DFT results

According to PBE0, oxygen incorporated on the antimony sublattice in trigonal InSb in #156 (1 in 18) has a total spin magnetic moment of the cell of 1 Bohr magnetons and a highest spin magnetic moment among all atomic sites of 0.038 Bohr magnetons.
At the DFT-PBE level, an atomically thin sheet of Ga<sub>6</sub>Te<sub>2</sub>SeS<sub>3</sub> shows a mean 2D Young's modulus of 63.98 N/m.
At the DFT-HSE06 level, the (11-20) surface of trigonal ordered Mg<sub>0.5</sub>Cd<sub>0.5</sub>S in #156 (8.2 Å film) shows an ionization potential of 7.0 eV.
At the r2SCAN+SOC level, W substituting for Ta in Ta4BC in P4/mcc (1 in 16) (remark: doubtful: the cells may differ in a second way, such as a distortion that only some of them made, so their differences needn't come from the stated change) shows an electronic density of states near the Fermi level (within about 0.4 eV) of 0.406 states/eV per atom.
According to PET-OMAD-S (machine-learned potential), tetragonal AlIn<sub>4</sub>As<sub>4</sub>Sb in #82 has a Hill shear modulus of 24.82 GPa, an E<sub>Hill</sub> of 64.36 GPa, an elastic tensor component C<sub>11</sub> of 79.85 GPa, an elastic tensor component C<sub>12</sub> of 35.82 GPa, an elastic tensor component C<sub>13</sub> of 42.25 GPa and an elastic tensor component C<sub>33</sub> of 74.18 GPa.
According to PET-OMat-S (machine-learned potential), monoclinic ordered PbS<sub>0.8</sub>Te<sub>0.2</sub> in #12 has a bulk elastic modulus of 46 GPa.
At the DFT-r2SCAN level, the (010) surface of monoclinic NiCo<sub>2</sub>VSi<sub>2</sub> in #11 (7.1 Å film) shows an electron work function of 4.9 eV.
At the DFT-PBE level, the (100) surface of rutile GeO2 in P42/mnm (9.0 Å film) shows a ⟨d<sub>NN</sub>⟩ of 1.877 Å, a slab thickness d between the centres of the outermost atoms of 8.712 Å and a shortest interatomic distance of 1.845 Å.
According to DFT-PBEsol, a neutral Ru vacancy (site 1 of 2) in WMoRu6 in P-6m2 (24-atom cell, from the pure elements) has a formation enthalpy of 3.0 eV.
According to DFT-r2SCAN, the (001) surface of tetragonal Pd<sub>4</sub>S in #114 (11.1 Å film) has an electronic density of states near the Fermi level (within about 0.2 eV) of 0.546 states/eV per atom.
According to DFT-PBE, TlIn in R-3m has an a of 3.464 Å and a c lattice constant of 17.06 Å.
At the r2SCAN+D3(BJ)-ATM level, a neutral bismuth-on-tellurium antisite defect (6-fold site) in triclinic ordered Bi<sub>2</sub>S<sub>1.5</sub>Te<sub>1.5</sub> in #2 (30-atom cell, from the pure elements) (remark: doubtful: it includes the strain energy of another functional's geometry) shows a formation enthalpy of 1.6 eV.
At the PET-OMAD-S+D3(BJ) (machine-learned potential) level, monoclinic ordered GaAs<sub>0.8</sub>Sb<sub>0.2</sub> in #8 (remark: without LO-TO splitting) shows a top zone-centre optical mode of 267 cm^-1.
At the PET-OMat-S (machine-learned potential) level, Sc2AlN3 in Cmcm shows an enthalpy of formation of -1.6 eV atom⁻¹.
At the RPBE level, the (110) surface of zinc-blende Sn<sub>0.5</sub>Ge<sub>0.5</sub> (8.8 Å film, hydrogen-capped) shows a CBM depth below vacuum of 3.7 eV.
According to DFT-PBEsol, orthorhombic Rb<sub>2</sub>KB<sub>2</sub>Ta<sub>3</sub>O<sub>12</sub> in #38 has a mixing enthalpy with respect to P-62m K<sub>3</sub>B<sub>2</sub>Ta<sub>3</sub>O<sub>12</sub> and P-62m Rb<sub>3</sub>B<sub>2</sub>Ta<sub>3</sub>O<sub>12</sub> of 0.331 meV atom⁻¹.
According to DFT-r2SCAN, a neutral C interstitial in dhcp Pd in P63/mmc (36-atom cell) has an electronic density of states near the Fermi level (within about 0.4 eV) of 1.586 states/eV per atom.
At the DFT-HSE06 level, marcasite-type RuAs2 in Pnnm shows a theoretical width of the largest electronic gap close to E<sub>F</sub> of 1.042 eV and a theoretical energy gap between occupied and unoccupied states of 1.042 eV. Measurements on it find a band gap of 0.8 eV (powder, 300 K, optical reflectance).
According to DFT-PBE, the (100) surface of monoclinic AlInO<sub>3</sub> in #12 (18.9 Å film) has a CBM depth below vacuum of 4.1 eV.
At the DFT-PBEsol level, the (001) surface of fcc Ag (8.1 Å film) shows a ⟨d<sub>NN</sub>⟩ of 2.838 Å, a slab thickness d between the centres of the outermost atoms of 6.009 Å and a shortest interatomic distance of 2.838 Å.
According to DFT-r2SCAN, the (010) surface of lautite (CuAsS) (3.8 Å film) has an electron work function of 5.1 eV.
At the PBEsol+D3 level, defect chalcopyrite Al<sub>2</sub>CdSe<sub>4</sub> shows an enthalpy of formation of -0.8 eV atom⁻¹.
According to DFT-PBE, a neutral Si-on-Be antisite in BeCdSi2P4 in I-4 (32-atom cell, from the pure elements) has a formation enthalpy of 2.1 eV.
According to PET-MAD-S 1.6+D3(BJ) (machine-learned potential), bromine incorporated on the sulfur sublattice (site 1 of 2) in trigonal ordered GaSe<sub>0.5</sub>S<sub>0.5</sub> in #156 (1 in 8) has an energy of substitution of 1.0 eV.